First-principles data

| Compound | Space group | System | experiment | Method | Result |
|---|---|---|---|---|---|
| La1 Lu1 O3 | P3m1, no. 156 | -1.2% (0001) biaxial strain | - | MACE-MPA-0 (machine-learned potential) | cell volume per atom 14.5 Å3/atom |
| S1 Se2 Te1 Zn4 | Pm, no. 6 | - | - | Stillinger-Weber (force field) | minimum optical phonon frequency ω_min at the Γ point (imaginary modes negative) 81.10 cm^-1 |
| Ge1 O4 Sn1 | P2_1/c, no. 14 | +0.5% (001) biaxial strain | - | PBEsol | a 5.502 angstrom; cell length b 4.660 angstrom; unit cell dimension c 5.475 angstrom; density 6.530 g/cm^3; average nearest-neighbor distance 1.919 angstrom; distance from germanium to the closest atom in its first coordination shell 1.874 angstrom |
| Ag2 Al1 Ga1 O4 | P-3m1, no. 164 | - | - | PBE0 | calculated minimum direct energy gap 4.660 eV |
| Au2 In3 Sn1 | R3m, no. 160 | +1.5% strain applied along the [1-100] axis | - | PBEsol | calculated electronic band gap 0.00 eV |
| Al2 As2 Ga3 P3 | R3m, no. 160 | - | - | AM05 | cell volume per atom 21.6 Å3/atom |
| Ga2S3 | Cc | on the lattice of Ga2Se3 | unstrained Ga2S3 (monoclinic, Cc): band gap = 3.05 eV (single crystal, 300 K, thermoreflectance) | LDA | calculated minimum direct energy gap 1.187 eV |
| Mo1 N1 | P6_3/mmc, no. 194 | - | - | r²SCAN | density of states N(E) averaged over approximately E_F ± 0.2 eV 0.355 states/eV per atom |
| Ti3Co3Ge2Si | P-62m | +1% biaxial strain in the (0001) plane | - | SCAN | calculated electronic band gap 0.00 eV |
| Al1 B2 Ga1 N4 | Pm, no. 6 | - | - | r²SCAN | hole effective mass (harmonic mean over directions) 0.793 mₑ |
| Ag3 Au7 Bi3 Sn2 | P3m1, no. 156 | - | - | r²SCAN | density of states N(E) averaged over approximately E_F ± 0.4 eV 0.338 states/eV per atom |
| Cu1 Ni1 | R-3m, no. 166 | keeping the PdNi lattice | - | PBEsol | mean Fermi speed 2.966 10⁵ m/s; maximum local spin moment 0.193 μ_B |